Calculated properties

In3GaSbP3 (space group R3m), -1% biaxial strain parallel to (0001) by r2SCAN meta-GGA (remark: without LO-TO splitting) -> highest-frequency Γ mode without LO–TO splitting 316 1/cm
PSbO4 (space group Cmmm) by SevenNet-0 (machine-learned potential) (remark: without LO-TO splitting) -> highest-frequency Γ mode without LO–TO splitting 776 1/cm; vs observed: PSbO4 (monoclinic layered, P21/m): highest zone-centre phonon = 1053 cm⁻¹ (powder, 300 K, Raman scattering)
CrMnSTe (space group P3m1) by SevenNet-l3i5 (machine-learned potential) (remark: without LO-TO splitting) -> highest-frequency Γ mode without LO–TO splitting 283 1/cm
InGaPAs (space group R3m), -2.4% biaxial strain parallel to (0001) by GFN1-xTB (tight binding) (remark: without LO-TO splitting) -> highest-frequency Γ mode without LO–TO splitting 332 1/cm